Computed values

At the PBEsol+DMFT level, LaFeCN (space group P4/nmm) (at 20 GPa) shows a calculated bandgap energy of 0.0 eV.
At the TPSS level, FeBiO4 (space group I41md) shows a calculated bandgap energy of 0.0 eV.
According to DFT (PBEsol), HfPdCu (space group I4mm) (-1.5% biaxial strain in the (110) plane) has a calculated bandgap energy of 0.0 eV.
According to hybrid DFT (HSE06), Ba2Ag4InSn3 (space group P-4m2) has a calculated bandgap energy of 0.0 eV.
At the HISS level, MnCo2Tl3 (space group P4/mmm) shows a calculated bandgap energy of 0.0 eV.
At the r2SCAN+D3(BJ) level, NbSe2 (space group Fmm2) shows a calculated bandgap energy of 0.0 eV. In experiments on NbSe2 (P63/mmc), the band gap is 0 eV (a metal, no gap).
At the hybrid DFT (HSE06) level, ZrSnTe4 (space group Imm2) shows a calculated bandgap energy of 0.0 eV.
According to hybrid DFT (HSE06), Mo3Ir2Ni (space group P-6m2) has a calculated bandgap energy of 0.0 eV.
According to DFT (r2SCAN), FeCo3Ni (space group P21/m) has a calculated bandgap energy of 0.0 eV.
According to PBEsol+DMFT, Ba2Ni3PtP8 (space group P-4m2) has a calculated bandgap energy of 0.0 eV.
According to GW (G₀W₀@PBEsol), cyclohexasulfur (S) (-2.25% biaxial strain in the (11-20) plane) has a calculated bandgap energy of 3.6 eV. When unstrained S (native sulfur, Fddd) is measured, the band gap is 2.6 eV (approximate).
According to hybrid DFT (HSE06), Zr2O (space group P-3m1) (on the lattice of Ti2O) has a calculated bandgap energy of 0.0 eV.